Calculated properties

compound  symmetry  case  method  remark  result  expt.
Sn₄Co₈Tm₃  P6₃mc, No. 186  -  DFT (PBE)  -  unit-cell parameter a 8.851 Å; cell parameter along the c axis 7.398 Å  -
GeSi2N4  Pm  -2.25% biaxial strain in the (010) plane, other dimensions held  DFT (PBE)  -  calculated E_g^dir 3.949 eV  -
Zn₄S₃O  Cm, No. 8  (010) plane strained biaxially by -2.4%  PBE+D3(BJ)  -  hole eff. mass (directional harmonic avg.) 0.403 mₑ; strain energy per atom 8.437 meV/atom; mean biaxial stress (tension positive) -3.092 GPa  -
ordered Ge₀.₈₇₅Si₀.₁₂₅  Pmm2, No. 25  (100) plane strained biaxially by -1.5%  Tersoff (force field)  -  strain energy per atom 5.914 meV/atom; mean biaxial stress (tension positive) -2.889 GPa  -
PbZrO3  P4mm  on the lattice of PbTiO3  DFT (PBEsol)  -  static dielectric constant ε_0 104.9  unstrained PbZrO3 (Pbam): static permittivity 200 (ceramic, at 1 MHz)
BaZnAsF  P4/nmm  -1.6% uniaxial strain along [100]  DFT (PBEsol)  -  strain energy per atom 1.612 meV/atom; uniaxial normal stress (compression negative) -1.585 GPa  -
ordered ZnS₀.₈Te₀.₂  R3m, No. 160  -  PBE+D3(BJ)  doubtful: it includes the strain energy of another functional's geometry  formation energy per atom -0.72 eV/atom  -
ordered In₀.₅Ga₀.₅S  P4/mmm, No. 123  -  DFT (PBEsol)  -  bulk modulus 71 GPa  -
wurtzite indium antimonide  P6₃mc, No. 186  -  DFT (r2SCAN)  -  Hill shear modulus 22.08 GPa; E_VRH 56.63 GPa; elastic constant C11 75.15 GPa; elastic constant C12 30.79 GPa; elastic constant C13 22.43 GPa; elastic constant C33 89.36 GPa  InSb (F-43m): shear modulus 22.1 GPa (isotropic average of measured elastic constants); InSb (zincblende, F-43m): Young's modulus 61.9 GPa (isotropic polycrystal average)
ordered Sn₀.₂₅Si₁.₂₅Ge₀.₅C  P3m1, No. 156  (101̄0) plane strained biaxially by +1%  rev-vdW-DF2  -  density of states within about 0.4 eV of the Fermi energy 0.171 states/eV per atom  -
ordered Sn₀.₇₅Ge₀.₂₅O₂  Pmmm, No. 47  -  DFT (PBE)  -  ΔE relative to the Immm configuration 18.38 meV/atom  -
Pb2SeTe  R-3m  -  DFT-LDA  -  Hill shear modulus 30.26 GPa; E_VRH 76.41 GPa; elastic constant C11 92.75 GPa; elastic constant C12 26.41 GPa; elastic constant C13 42.31 GPa  -
beta-tungsten disilicide  -  -  DFT (PBE)  -  softest optical mode frequency at q = 0 (negative if unstable) 151.2 cm^-1  -
ordered Zr₀.₂₅Ti₀.₇₅Si  Pmmm, No. 47  -  PET-MAD-S 1.6 (machine-learned potential)  -  V/N 15.4 Å³ per atom  -
ordered W₀.₅Mo₀.₅STe  -  ultrathin sheet, in-plane ε_xx = ε_yy = +2%  DFT (r2SCAN)  -  strain energy per atom 9.962 meV/atom; average in-plane stress σ_2D (+ tensile, − compressive) 2.442 N/m  -
PbFe₂BaO₆  P4/mmm, No. 123  -  MACE-MPA-0 (machine-learned potential)  -  Hill shear modulus 62.77 GPa; E_VRH 165.6 GPa; elastic constant C11 204.4 GPa; elastic constant C12 121.2 GPa; elastic constant C13 123.0 GPa; elastic constant C33 233.1 GPa  -
HfPbBa₂O₆  P4/mmm, No. 123  -  DFT (PBE)  doubtful  average electron effective mass 0.25 mₑ  -
AlScYN₃  P3m1, No. 156  -  PET-OMat-S (machine-learned potential)  without LO-TO splitting  top zone-centre optical mode 649 cm^-1  -
L12 Pd₃Fe  -  -  PET-OMat-S (machine-learned potential)  -  softest optical mode frequency at q = 0 (negative if unstable) 129.1 cm^-1  -
GeSe2  -  sheet  rev-vdW-DF2  -  work function 5.63 eV  -
VS2  -  sheet, +3% uniaxial strain in its plane, at right angles to a shortest lattice vector, other dimensions held  revPBE  -  density of states within about 0.2 eV of the Fermi energy 0.874 states/eV per atom; σ_2D (uniaxial, tensile positive) 2.380 N/m  -
NbHfN₂  Cm, No. 8  (001) plane strained biaxially by -1%  DFT (r2SCAN)  -  V/N 11.1 Å³ per atom  -
GaCa₄LiAs₄  Cm, No. 8  -  revPBE  -  average electron effective mass 0.14 mₑ  -
ordered Cd₀.₅Zn₀.₅SiO₃  R3, No. 146  (0001) plane strained biaxially by +1.5%  DFT (r2SCAN)  -  unit-cell parameter a 4.904 Å; cell parameter along the c axis 14.41 Å; density 5.479 g/cm^3; average nearest-neighbor distance 1.851 Å; smallest first-neighbour distance of silicon 1.766 Å; first-shell Si bond distance (max.) 1.873 Å  -
AgAlTe2  R-3m  -  SevenNet-l3i5 (machine-learned potential)  -  elastic constant C44 4.22 GPa; Poisson's ratio (Voigt–Reuss–Hill average) 0.420; isotropic aggregate V_P 3.071 km/s; polycrystalline transverse sound velocity 1.137 km/s; Debye characteristic temperature from elastic data 130.9 K  -
Pt₃SeS₅  -  ultrathin sheet  HSE06@PBE  -  calculated energy gap 2.58 eV  -
MnFe2  P-3m1  +1.5% biaxial strain in the (0001) plane  DFT (PBE)  -  V/N 11.5 Å³ per atom  -
Y2InGaO6  P-3m1  -  DFT (PBEsol)  doubtful  hole eff. mass (directional harmonic avg.) 3.972 mₑ  -
cinnabar mercury telluride  -  -  GW (G₀W₀@PBE)  -  calculated energy gap 1.07 eV  HgTe (F-43m): band gap 0 eV (a semimetal, at an unstated temperature)
barium iron niobate  P4/mmm, No. 123  P4/mmm chemical order, 33% hetero-pairs  revTPSS  not the ground state  density of states within about 0.4 eV of the Fermi energy 0.196 states/eV per atom; spin polarisation near the Fermi level -40.78 %; maximum local spin moment 3.663 μ_B  -
CsCl-type ScMg  -  -  WC  -  density of states within about 0.2 eV of the Fermi energy 1.238 states/eV per atom; mean magnitude of the group velocity on the Fermi surface 3.185 10⁵ m/s; Hill shear modulus 29.42 GPa; E_VRH 74.06 GPa; elastic constant C11 65.75 GPa; elastic constant C12 43.81 GPa  -
TaCrPb₂O₆  Fm3̄m, No. 225  -  DFT (r2SCAN)  -  maximum local spin moment 2.800 μ_B  -